Calculated properties

Crystal; Symmetry; Case; observed; Functional; Remark; Result
MoTiZrC; P-6m2; -; -; DFT-LDA; -; formation energy -0.29 eV/atom
VWSi2; Pmm2; +2.4% isotropic strain within the (010) plane; -; PW91; -; "density of states within about 0.2 eV of the Fermi level 0.622 states/eV per atom; mean Fermi velocity 3.460 10⁵ m/s"
germanium oxide; P63/mmc; -; -; PBE+D3(BJ); doubtful; hole mass (harmonic mean over directions) 2.018 m_e
GaInCu2O4; C2/m; -; -; DFT (PBEsol); -; formation energy -1.24 eV/atom
GeSn2S3Se3; P3m1; -; -; LAK; doubtful: it includes the strain energy of another functional's geometry; formation energy -0.31 eV/atom
WMo3O12; Pm; +1.2% uniaxial strain along [100]; -; DFT (PBEsol); -; calculated band gap 1.48 eV
PbZrBa2O6; P4/mmm; uniaxially strained by +1% along [001]; -; r2SCAN meta-GGA; -; calculated band gap 0.77 eV
NaPS3; C2/m; -; -; DFT (PBE); doubtful; hole mass (harmonic mean over directions) 1.409 m_e
ilmenite-type magnesium metagermanate; R-3; at the lattice parameters of MgTiO3; -; rigid-ion Morse (force field); -; "shear modulus (Hill average) 69.39 GPa; Young's modulus (Hill average) 177.4 GPa; elastic constant C11 299.2 GPa; elastic constant C12 107.0 GPa; elastic constant C13 45.17 GPa; elastic constant C33 232.0 GPa"
4H-carborundum; P63mc; +0.5% isotropic strain within the (0001) plane; unstrained SiC (R3m): volume = 10.33 Å³/atom (diffraction); DFT (PBEsol); -; volume 10.4 Å³/atom
Hg3S2Se; P-3m1; -; -; DFT (PBE); doubtful: it includes the strain energy of another functional's geometry; formation energy -0.01 eV/atom
NaNO2; Imm2; -3.6% biaxial strain in the (100) plane; unstrained NaNO2 (Imm2): volume = 13.00 Å³/atom (30 K, diffraction); PBE+D4; -; volume 13.1 Å³/atom
SnGeSe4; -; isolated sheet, biaxial in-plane strain ε = -1.2%; -; DFT (PBEsol); without LO-TO splitting; highest zone-center phonon 289 cm-1
GaSc3YN5; R3m; -; -; PET-MAD-S 1.6 (machine-learned potential); -; elastic constant C44 108.1 GPa
L12 PtNi3; Pm-3m; -; -; vdW-DF2; -; "density of states within about 0.2 eV of the Fermi level 1.727 states/eV per atom; spin polarisation near the Fermi level -76.48 %; shear modulus (Hill average) 64.55 GPa; Young's modulus (Hill average) 170.5 GPa; elastic constant C11 209.2 GPa; elastic constant C12 133.3 GPa"
Al2InSb3; P3m1; -; -; rVV10; -; "lattice constant a 3.331 Å; lattice constant c 16.03 Å; density 5.760 g/cm³; mean distance to the nearest neighbour 3.061 Å"
RuTiO4; P21/c; strained +3.38% in shear between [001] and [010]; -; MACE-MPA-0 (machine-learned potential); -; "energy relative to the unstrained cell 3.542 meV/atom; shear stress 3.325 GPa"
B2 CuTi; Pm-3m; -; -; r2SCAN meta-GGA; -; magnetic moment 0.50 μB/atom
Hf2S2SeTe; -; sheet; -; HSE06 hybrid DFT; doubtful: the step to a band edge, which was taken from another method's bands, may not hold here; calculated band gap 0.66 eV
Cu2Ni2Co; I4/mmm; -; -; DFT (PBE); -; "density of states within about 0.2 eV of the Fermi level 1.331 states/eV per atom; spin polarisation near the Fermi level -72.10 %; largest spin moment on one atom 1.702 μB; Drude plasma energy (mean over directions) 5.418 eV; Drude plasma energy (in the basal plane) 5.565 eV; Drude plasma energy (along c) 5.112 eV"
iron distannide; Fmmm; uniaxially strained by +1% along [001]; unstrained FeSn2 (I4/mcm): volume = 18.97 Å³/atom (diffraction); CHGNet 0.3.0 (machine-learned potential); -; volume 19.4 Å³/atom
V2LiNaO6; C2/c; +2% isotropic strain within the (001) plane; -; HSE06 hybrid DFT; -; calculated band gap 4.64 eV
AlGa3O6; Cm; uniaxially strained by -2% along [001]; -; SevenNet-0+D3(BJ) (machine-learned potential); -; "energy relative to the unstrained cell 2.677 meV/atom; uniaxial stress, positive in tension -4.154 GPa"
AlGaN2; P3m1; -; -; DFT-LDA; -; lowest optical phonon at the zone centre (negative if imaginary) 185.1 cm⁻¹